At the PET-MAD-S 1.6 (machine-learned potential) level, Nb7Co6 (R-3m) shows a volume of 14.2 Å^3/atom. At the DFT-PBEsol level, Ga6AlP2As5 (R3m) (-2% uniaxial deformation along [0001]) shows a directionally averaged hole effective mass (harmonic mean) of 0.146 m0, a strain-induced change in total energy of 3.955 meV atom⁻¹ and a uniaxial stress (tension positive) of -2.784 GPa. At the DFT-r2SCAN level, B3AlN2As2 (P3m1) (remark: doubtful: it includes the strain energy of another functional's geometry) shows a formation energy per atom of -0.25 eV per atom. In the lab, unstrained Mo0.5W0.5S2 (alloy, P63/mmc) shows a smallest direct gap of 1.92 eV (80 K, reflectance). At the optB88-vdW level, ordered Mo0.5W0.5S2 (P-6m2) (+2% (0001) biaxial strain, out-of-plane dimension fixed) shows a calculated smallest valence-to-conduction band gap at the same k-point of 1.255 eV. At the revPBE level, HfZr4N5 (I4/m) (+3.6% biaxial strain in the (100) plane) shows a calculated band gap of 0.00 eV. According to TPSS, NbFe6Ge6 (P6/mmm) has a calculated band gap of 0.00 eV. At the PET-MAD-S 1.6 (machine-learned potential) level, Zn7SeSTe5 (Cm) (remark: without LO-TO splitting) shows a highest Γ-point phonon frequency of 288 cm^-1. According to MACE-MPA-0 (machine-learned potential), Co4HfZrSi4 (C2/m) (+3% [100] uniaxial strain, lateral dimensions fixed) has a strain-induced change in total energy of 10.80 meV atom⁻¹ and a uniaxial stress (tension positive) of 8.211 GPa. When unstrained KBH4 (cubic, F-43m) is measured, the refractive index is 1.494 (at 589 nm). According to DFT-PBE, cubic KBH4 (F-43m) (+1% uniaxial strain along [110]) has a min. optical phonon freq. at Γ (imag. as negative) of 157.7 cm^-1, an average high-frequency dielectric constant of 2.291 and a direction-averaged n(0) of 1.514. At the PBE+D3 level, ordered CdS0.5Se0.5 (P4/mmm) (external pressure of 8 GPa) shows a calculated band gap of 0.00 eV. According to PBE0, TiSiC2 (P63mc) (on the lattice of HfSiC2) has a calculated smallest valence-to-conduction band gap at the same k-point of 2.726 eV. At the GW (G₀W₀@PBEsol) level, Sr2HfSnO6 (Fm-3m) shows a calculated band gap of 5.74 eV. At the AM05 level, zinc silicon nitride (ZnSiN2) (P3m1) (+2.4% (0001) biaxial strain, out-of-plane dimension fixed) shows a calculated band gap of 0.49 eV. According to GW (G₀W₀@PBE), ordered Ge0.125Si0.875 (P-43m) (+1% uniaxial deformation along [111]) has a calculated band gap of 0.83 eV. According to DFT-PBE, WNbVSi6 (P2) has a unit cell dimension a of 4.671 Å, a lattice constant b of 6.487 Å, a c-axis lattice parameter of 4.689 Å, a volumetric mass density of 6.665 g/cm^3, a ⟨d_NN⟩ of 2.518 Å and a lattice angle β of the conventional cell of 119.5 degrees. According to rev-vdW-DF2, boron nitride (BN) (Fmm2) (-3.6% equibiaxial strain in (010)) has a largest N–ligand distance in the first coordination shell of 1.397 Å and an out-of-plane strain ε_⊥ for the (010) orientation of -0.411 %. According to PW91, a freestanding sheet of gallium monotelluride (GaTe) (ε_yy = +6%, other strain components zero, y in-plane and ⊥ shortest lattice vector) has a CBM depth below vacuum of 4.35 eV. According to DFT-PBE, W2MoO9 (P4/mmm) (at 6 GPa) has a volume of 13.7 Å^3/atom. According to DFT-PBEsol, stannic sulfide (SnS2) (Fd-3m) (-1.6% uniaxial deformation along [111]) has a CBM effective mass of 0.38 m0. According to DFT-PBEsol, WTi3O8 (Cm) has a volume of 11.3 Å^3/atom. At the revTPSS level, ZrTiTa2Si4 (Pmm2) (with the lattice vectors of ZrTiV2Si4) shows a density of states within about 0.2 eV of the Fermi energy of 0.461 states/eV per atom. At the PET-OMAD-S (machine-learned potential) level, W3MoO12 (I4mm) (-0.5% biaxial strain in the (001) plane) shows a strain-induced change in total energy of 0.906 meV atom⁻¹ and an average of the two in-plane principal stresses (tension taken as positive) of -2.081 GPa. At the DFT-PBEsol level, Bi2Al4O9 (Pbam) shows a directionally averaged hole effective mass (harmonic mean) of 1.904 m0. According to WC, Co2CuAl (Pmmm) (with the lattice vectors of Ta2CuAl) has a density of states within about 0.2 eV of the Fermi energy of 1.117 states/eV per atom, a DOS spin polarization near E_F of -61.04 % and a maximum spin magnetic moment on a single atom of 1.481 μB.